Calculations on HfSiC2 in P63mc, no. 186 ((0001)-plane biaxial strain: +1.6%) with optB88-vdW yield a computed minimum direct band gap of 1.411 eV. With PW91, we obtain for a sheet of WSeTe a computed minimum direct band gap of 1.511 eV. Calculations on cubic Rb2Se with GW (G0W0@PBE) yield a computed minimum direct band gap of 3.757 eV. Calculations on trigonal Se in P3121, no. 152 with DFT (PBE) yield a computed minimum direct band gap of 1.120 eV. Experiment gives Se (P3121) a smallest direct gap of 1.95 eV (at an unstated temperature). With r²SCANh, we obtain for PbSnO3 in I4/m a computed minimum direct band gap of 2.829 eV. As measured, PbSnO3 (Fd-3m) has a band gap of 2.8 eV (powder, UV-vis diffuse reflectance). Calculations on chlorargyrite (AgCl) ((111)-plane biaxial strain: -3%) with PBE+D3(BJ) yield a computed minimum direct band gap of 3.167 eV. In the lab, unstrained AgCl (Fm-3m) shows a smallest direct gap of 5.15 eV. With HSE06 hybrid DFT, we obtain for Cs6OCl4 in R-3c, no. 167 (+2% biaxial (0001) strain at constant perpendicular cell length) a computed minimum direct band gap of 3.002 eV. With PBE0@PBE, we obtain for BeZn3S4 in P3m1 (+1% biaxial strain in the (11-20) plane) a computed minimum direct band gap of 4.413 eV.